Calculated properties

Compound & Symmetry & Case & Functional & Remark & Result & measured \\
\hline
GaAl2BAs4 & Cm & - & SevenNet-l3i5 (machine-learned potential) & - & volume 21.1 Å³/atom & - \\
Cd4Fe6MoO16 & C2 & - & PBE+U & - & lattice constant a 13.63 Å; lattice constant b 9.800 Å; lattice constant c 9.632 Å; β of the conventional cell 134.8 ° & - \\
MgCdH3F & Amm2 & - & DFT (PBE) & - & mean electron effective mass 0.41 m_e & - \\
ScGa3O6 & R3, #146 & - & DFT (r2SCAN) & - & computed smallest direct gap 4.062 eV & - \\
ordered Sn0.75Ge0.25O2 & C2/m, #12 & uniaxial strain ∥ [100]: -4.5% & DFT (PBE) & - & computed smallest direct gap 0.832 eV & - \\
Li3NbS4 & P-43m, #215 & - & DFT (PBEsol) & - & Poisson's ratio (Hill average) 0.260; longitudinal speed of sound in a polycrystal 3.303 km/s; transverse speed of sound in a polycrystal 1.882 km/s; elastic Debye temperature 207.1 K & - \\
SnZn2S3 & P3m1, #156 & - & MACE-MPA-0 (machine-learned potential) & - & formation energy -0.59 eV/atom & - \\
2H-SiC & P6_3mc, #186 & - & DFT (r2SCAN) & - & static dielectric constant 10.0 & SiC (α, P63mc): static permittivity 9.7 (static (0 Hz)) \\
vacancy-ordered double perovskite Rb2SeBr6 & Fm-3m, #225 & - & PBE+D3(BJ) & - & volume 32.5 Å³/atom & - \\
HfSn3O8 & Cmmm, #65 & - & DFT (r2SCAN) & - & lattice constant a 7.242 Å; lattice constant b 10.14 Å; lattice constant c 3.548 Å; density 8.447 g/cm³; mean distance to the nearest neighbour 2.182 Å; shortest distance from Hf to its first shell of neighbours 2.177 Å & - \\
1T-SnSe2 & - & uniaxial strain ∥ [11-20]: +2.25% & PBE+D3(BJ) & without LO-TO splitting & highest zone-center phonon frequency 235 cm-1 & - \\
ordered In0.25Ga0.25Al0.5As0.25P0.5Sb0.25 & Pm, #6 & [001], [010] shear strain component = +1.5% & WC & - & computed band gap 0.24 eV & - \\
B5N3Sb2 & R3m, #160 & - & SCAN & - & density of states within about 0.2 eV of the Fermi level 0.163 states/eV per atom & - \\
FeAgSi2 & Pmn2_1, #31 & 6 GPa & PET-OMat-S (machine-learned potential) & - & volume 13.6 Å³/atom & - \\
YInGa2O6 & Cm, #8 & - & DFT (PBE) & doubtful & hole mass (harmonic mean over directions) 1.491 m_e & - \\
AlB2-type TaB2 & P6/mmm, #191 & 4 GPa & SCAN & - & density of states within about 0.2 eV of the Fermi level 0.317 states/eV per atom; mean Fermi velocity 9.347 10⁵ m/s & - \\
LaYS3 & P3m1, #156 & uniaxial [11-20] strain of +1%, laterally clamped & MACE-MPA-0+D3(BJ) (machine-learned potential) & - & energy relative to the unstrained cell 0.775 meV/atom; uniaxial stress, positive in tension 1.002 GPa & - \\
CaWO3 & Pm-3m, #221 & - & DFT (r2SCAN) & - & density of states within about 0.2 eV of the Fermi level 0.321 states/eV per atom & - \\
ordered W0.5Mo0.5O3 & P4cc, #103 & under biaxial strain of -1.5% in the (100) plane, other dimensions fixed & CHGNet 0.3.0 (machine-learned potential) & doubtful & energy relative to the unstrained cell 5.720 meV/atom; mean in-plane stress, positive in tension -3.520 GPa & - \\
WSnS4 & Imma, #74 & - & DFT (r2SCAN) & - & density of states within about 0.4 eV of the Fermi level 0.357 states/eV per atom & - \\
HfSiCSn & Pmm2 & - & PET-OMAD-S (machine-learned potential) & - & lowest optical phonon at the zone centre (negative if imaginary) 57.62 cm⁻¹ & - \\
PbSrTi2O6 & P4/mmm, #123 & - & revPBE & - & volume 12.6 Å³/atom & - \\
SnSO4 & Pnma, #62 & 9 GPa & rVV10 & without LO-TO splitting & highest zone-center phonon frequency 1155 cm-1 & - \\
NiAs-type MnSe & P6_3/mmc, #194 & (0001) in-plane biaxial strain of +1% & PET-OMat-S (machine-learned potential) & - & energy relative to the unstrained cell 1.174 meV/atom; mean in-plane stress, positive in tension 0.952 GPa & - \\
Ba2SnTiO6 & P4/mmm, #123 & under biaxial strain of +1% in the (110) plane, other dimensions fixed & DFT (PBE) & - & mean electron effective mass 0.28 m_e & - \\
Li6SiWS8 & P-42m, #111 & - & DFT (PBE) & - & elastic constant C33 19.87 GPa; elastic constant C44 1.67 GPa & - \\
Y2InN3 & P-3m1, #164 & 15 GPa & DFT (r2SCAN) & without LO-TO splitting & highest zone-center phonon frequency 626 cm-1 & - \\
MoSSe & - & nanosheet & DFT-LDA & - & lowest optical phonon at the zone centre (negative if imaginary) 124.7 cm⁻¹ & - \\
W2SSe3 & P3m1 & +1.5% uniaxial strain along [1-100] & r2SCAN+D3(BJ) & - & lattice constant a 3.298 Å; lattice constant c 12.88 Å; density 8.796 g/cm³; mean distance to the nearest neighbour 2.488 Å; shortest distance from W to its first shell of neighbours 2.419 Å; longest distance from W to its first shell of neighbours 2.541 Å & - \\
Li4VH4 & I4/m & - & SevenNet-l3i5 (machine-learned potential) & not the ground state; doubtful: it relaxed to a cell whose proportions differ from the given one's by over 8% & formation energy -0.17 eV/atom & - \\
In2GaSe2S & Cm, #8 & under biaxial strain of +2.4% in the (100) plane, other dimensions fixed & PBE+D3(BJ) & - & mean distance to the nearest neighbour 2.542 Å; shortest distance from In to its first shell of neighbours 2.555 Å; longest distance from In to its first shell of neighbours 2.780 Å & - \\
zinc blende Si0.5Ge0.5 & - & - & GFN1-xTB (tight binding) & without LO-TO splitting & highest zone-center phonon frequency 332 cm-1 & Si0.5Ge0.5 (diamond-type random alloy, Fd-3m): highest zone-centre phonon 490 cm⁻¹ (film, 300 K, Raman scattering) \\